CdCl2-type NiCl2, -3% equibiaxial strain in (0001) / DFT-LDA / largest local spin magnetic moment μ_spin: 1.361 μ_B / elastic strain energy: 14.75 meV/atom / direction-averaged in-plane stress σip (positive for tension): -4.567 GPa; vs experimental value: unstrained NiCl2 (CdCl2 type, R-3m): ordered moment 2.11 μB (for Ni)
Li2NiMn3O8 (R-3m), -1% biaxial strain in the (0001) plane / LDA+U (remark: not the ground state) / largest local spin magnetic moment μ_spin: 3.053 μ_B; vs experimental value: LiNi0.5Mn1.5O4 (P4332): ordered moment 2.8 μB (for Mn, at 5 K, by neutron diffraction, on a powder)
silver chromium sulfide AgCrS2 (R3m, #160), +1% equibiaxial strain in (0001) / GGA-PBEsol / largest local spin magnetic moment μ_spin: 2.619 μ_B / elastic strain energy: 1.312 meV/atom / direction-averaged in-plane stress σip (positive for tension): 1.196 GPa; vs experimental value: unstrained AgCrS2 (R3m): ordered moment 2.66 μB (for Cr, 1.5 K, neutron powder diffraction)
grattarolaite (Fe3PO7), -0.75% equibiaxial strain in (0001) / HSEsol (remark: not the ground state) / largest local spin magnetic moment μ_spin: 3.945 μ_B; vs experimental value: unstrained Fe3PO7 (rhombohedral, R3m): ordered moment 4.14 μB (for Fe, neutron powder diffraction)
Cd4Mn2Se3Te3 (Pm), -1.2% biaxial strain in the (001) plane / GGA-PBE / largest local spin magnetic moment μ_spin: 4.306 μ_B / elastic strain energy: 2.091 meV/atom / direction-averaged in-plane stress σip (positive for tension): -0.886 GPa
Na2MnGe2O6 (Fdd2) / r²SCAN / largest local spin magnetic moment μ_spin: 4.480 μ_B
Hf2Co3Al (P63/mmc) / GGA-PBE / largest local spin magnetic moment μ_spin: 0.000 μ_B
lithium zinc vanadium fluoride Li2ZnVF7 (Imma, #74) / PBE+U / largest local spin magnetic moment μ_spin: 1.900 μ_B